Formula	Symmetry	Case	Functional	Result	lab value
CaPdH2	P4/mmm	species: H2	r²SCAN	decomposition energy per H2 released 0.80 eV per molecule; mass of H2 liberated in step 1 per unit mass of starting material 0.68 %	-
FeB2O4	Pc	-	r2SCAN+U	mean atomic volume 8.6 Å³/atom	-
Li2B2S5	Fmm2	-	r²SCAN	bulk modulus K 22 GPa	-
KAgO2	Cmcm	-	HSE06	total magnetic moment per atom 0.00 μB per atom	-
CuPS3	C222	-	DD-RSH-CAM with spin-orbit coupling	theoretical electronic band gap 2.71 eV	CuPS3 (P42/mnm): band gap 2.2 eV (298 K, UV-vis diffuse reflectance)
Li4Cu2S3	Cmcm	-	DD-r2SCANH with spin-orbit coupling	excess of the smallest direct bandgap over the fundamental bandgap at the DD-r2SCANH level 0.16 eV	-
Be(NH2)Br	C222_1	-	an optimally tuned hybrid with spin-orbit coupling	theoretical electronic band gap 8.18 eV	-
KAsF6	P-31c	-	HSE06	total magnetic moment per atom 0.00 μB per atom	-